Simulation summary

Task: estimate the DFT (PBEsol) result for ZrSiC2 (R3m).
Answer: average electron effective mass 0.49 m_e

Experiment gives Al0.5In0.5N (alloy, wurtzite, P63mc) an optical gap of 2.56 eV (film, sputtered on sapphire, degenerate n-type 10^20-10^21 cm-3, Burstein-Moss shifted).
Q: What does DFT (PBEsol) give for an AlInN2(010) slab (Pna2_1) (10.0 Å thin film)?
A: The calculated minimum direct band gap is 1.276 eV.

Task: estimate the PET-OMAD-S (machine-learned potential) result for a neutral Ta vacancy in TaMoSSe3 (P3m1) (24-atom cell, from the pure elements) (remark: doubtful: it includes the strain energy of another functional's geometry).
Answer: formation enthalpy 4.18 eV

In the lab, MoN (phase not stated) shows a formation enthalpy of -70 kJ/mol, or -0.363 eV/atom.
Q: What does DFT (PBE) give for MoN (I4/mmm)?
A: The ΔHf is -0.18 eV/atom.

Q: What does AM05 give for InTl2SbS4 (I-42m) (remark: doubtful: the cell and its end members may not have kept one structure)?
A: The energy of mixing ΔE_mix (reference states: Tl3SbS4 and In3SbS4, both in space group I-43m) is 1.035 meV atom⁻¹.

Q: What does DFT (PBE) give for neutral H in an interstitial position (H(i)) in zinc-blende GaN (F-43m) (32-atom supercell)?
A: The largest displacement of a host atom is 0.252 Å.

Q: What does DFT (PBEsol) give for a MoGeSi(110) slab (I4mm) (4.6 Å thin film)?
A: The surface energy per unit area is 2.10 J m-2.

Q: What does DFT (PBEsol) give for InPd2Sb (P4/mmm)?
A: The D(E) averaged from about 0.4 eV below to about 0.4 eV above EF is 0.371 states/eV per atom.

Q: What does PBE+D3(BJ) give for a free-standing 2D crystal of Janus SnSSe (P3m1) (2L) (remark: doubtful)?
A: The ionization potential is 5.85 eV.

Q: What does PBE+D3(BJ) give for a sheet of Bi2InSbTe6 (Pm) (1 layer) (remark: doubtful)?
A: The ionization potential is 5.25 eV.

When AlCaLiF6 (P-31c) is measured, the optical gap is 11.07 eV (VUV absorption edge at 112 nm).
Q: What does GLLB-SC give for AlCaLiF6 (P312)?
A: The calculated electronic band gap is 13.78 eV.

Task: estimate the SevenNet-l3i5 (machine-learned potential) result for CuCaP (P6_3/mmc).
Answer: cell volume per atom 18.6 Å³ per atom

Q: What does DFT (PBEsol) give for a Pb3S2Se(11-20) slab (P-3m1) (6.3 Å thin film)?
A: The mean nearest-neighbour (NN) spacing is 2.871 Å, the film thickness t from the outermost nuclear positions is 4.203 Å and the minimum atomic pair distance r_min is 2.843 Å.

Task: estimate the r2SCAN meta-GGA result for WHfCGe (R3m).
Answer: D(E) averaged from about 0.4 eV below to about 0.4 eV above EF 0.325 states/eV per atom

Q: What does DFT (PBE) give for a CaSrGe(001) slab (Pnma) (9.2 Å thin film)?
A: The surface energy per unit area is 0.59 J m-2.

Q: What does r2SCAN meta-GGA give for a F-for-O substitution (FO) in ThO2 (Fm-3m) (1/16 substitution)?
A: The unit-cell edge length a is 5.614 Å, the mean dopant–neighbour distance over the 4 closest atoms is 2.503 Å and the volume change per atom is 0.671 %.

Q: What does DFT (PBEsol) give for a WTaO4(100) slab (Cmmm) (3.5 Å thin film)?
A: The D(E) averaged from about 0.2 eV below to about 0.2 eV above EF is 0.611 states/eV per atom.

Task: estimate the DFT (PBE) result for a neutral vacancy on the Mg sublattice (VMg) (site 3 of 7) in AlZnMg14 (Amm2) (32-atom supercell).
Answer: D(E) averaged from about 0.4 eV below to about 0.4 eV above EF 0.419 states/eV per atom

Q: What does DFT (PBEsol) give for MoV4Ta (F-43m)?
A: The D(E) averaged from about 0.4 eV below to about 0.4 eV above EF is 0.695 states/eV per atom.

Task: estimate the DFT (PBEsol) result for the (110) surface of L10 AuAg (P4/mmm) (4.1 Å film).
Answer: work function φ 4.76 eV

Q: What does DFT (PBEsol) give for a PbHgSTe(11-20) slab (R3m) (9.6 Å thin film)?
A: The calculated electronic band gap is 1.12 eV.

Task: estimate the r2SCAN meta-GGA result for L21 SnTiRu2.
Answer: ΔHf -0.65 eV/atom

Task: estimate the DFT (PBE) result for Bi2SnPb (P3m1).
Answer: unit-cell edge length a 5.053 Å, c 6.987 Å, volumetric mass density 7.994 g/cm^3, mean nearest-neighbour (NN) spacing 3.159 Å and minimum atomic pair distance r_min 3.157 Å

Task: estimate the DFT (PBE) result for a chalcopyrite AlCuS2(110) slab (I-42d) (3.8 Å thin film).
Answer: ionization potential 5.92 eV

Q: What does HSE06@PBE give for a free-standing 2D crystal of ZrHf2S6 (P-31m) (2L)?
A: The calculated electronic band gap is 2.01 eV.

Task: estimate the r²SCAN+rVV10 result for ZrSi2 (Cmcm).
Answer: D(E) averaged from about 0.2 eV below to about 0.2 eV above EF 0.197 states/eV per atom

Task: estimate the DFT (PBE) result for a neutral vacancy on the Al sublattice (VAl) in AlCdBaSi2 (P3m1) (30-atom supercell).
Answer: mean outward displacement of first-shell atoms from the defect site -0.785 Å and largest displacement of a host atom 2.770 Å

Experiment gives HfO2 (phase not stated) a band gap of 5.8 eV.
Task: estimate the DFT-LDA result for polar orthorhombic HfO2 (Pca2_1).
Answer: calculated widest band gap in the vicinity of the Fermi level 4.240 eV and calculated electronic gap between occupied and empty levels 4.240 eV

Q: What does PET-OMAD-S (machine-learned potential) give for Ta2WTiGe4Si4 (C222)?
A: The cell volume per atom is 14.7 Å³ per atom.

Q: What does r2SCAN meta-GGA give for a Ni2GeSi(001) slab (P2_1/m) (5.7 Å thin film)?
A: The D(E) averaged from about 0.2 eV below to about 0.2 eV above EF is 0.453 states/eV per atom.

Q: What does DFT-LDA give for a (110) slab of Si2N2O (approx. thickness 14 Å, As instead of the outermost N)?
A: The mean nearest-neighbour (NN) spacing is 1.701 Å, the height difference Δz between the highest and lowest atoms is 14.18 Å and the nearest-neighbour separation between a substitutional atom and the host film is 2.317 Å.

Task: estimate the r²SCAN+rVV10 result for a Zn2HgCd2S5(11-20) slab (R3m) (8.0 Å thin film).
Answer: ionization potential 6.25 eV